When Cu3InO6 (C2/m) is calculated with DFT-r2SCAN, the formation energy is -0.90 eV/atom. When ordered Ga1.5Al0.5O3 (C2/m) is calculated with DFT-r2SCAN, the density is 5.42 g/cm³, the energy above competing phases is 5 meV/atom and the cohesive energy is 5.30 eV/atom. When Tm2B31C4 (P-3m1) is calculated with DFT-r2SCAN, the formation energy is -0.26 eV/atom. When NiTi2Te5 (P-3m1) is calculated with r2SCAN+rVV10, the density is 6.33 g/cm³, the energy above competing phases is 18 meV/atom, the cohesive energy is 4.07 eV/atom and the states at Fermi level is 0.46 per eV per atom. Experiment gives CsAu (Pm-3m) an optical gap of 2.6 eV (optical absorption). We ran DFT-HSE06 on CsAu (P63/mmc) and found that its calculated band gap is 3.20 eV. When La3AgO5 (P21/m) is calculated with DFT-r2SCAN, the density is 6.25 g/cm³, the energy above competing phases is 42 meV/atom and the cohesive energy is 6.27 eV/atom. We ran r2SCAN+rVV10 on MnZrSe3 (Fddd) and found that its net magnetic moment is 0.00 μB/atom. We ran r2SCAN+rVV10 on Pt3S2 (Immm) and found that its volume is 17.5 Å³/atom. When Sc2O2(SeO3) (P21/c) is calculated with DFT-HSE06, the calculated least direct gap is 5.90 eV. We ran DFT-r2SCAN on ZnGa2TiO6 (Pna21) and found that its density is 5.59 g/cm³, its energy above competing phases is 55 meV/atom and its cohesive energy is 5.24 eV/atom. We ran DFT-r2SCAN on GaTiN (Pmmn) and found that its calculated band gap is 0.00 eV. We ran DFT-r2SCAN on Eu3Cu2Se4 (C2/m) and found that its volume is 23.6 Å³/atom. We ran DFT-r2SCAN on Fe3GaAl (R-3m) and found that its gain of a spin spiral over the lowest collinear order is 0.0 meV per magnetic atom, its angle from collinear of the spiral's nearest spins that turn is 0.00 ° and its twist of the spin spiral is 0 ° per nm. We ran r2SCAN+rVV10 on Ge2S3F2 (Pnma) and found that its net magnetic moment is 0.00 μB/atom. When ZrMo2O7 (P21) is calculated with r2SCAN+rVV10, the net magnetic moment is 0.00 μB/atom. When Ag2ScSbO5 (P3) is calculated with r2SCAN+rVV10, the largest atomic moment is 0.07 μB, the magnetisation is 0.00 T and the size of the spin polarisation at Fermi level is 69 %.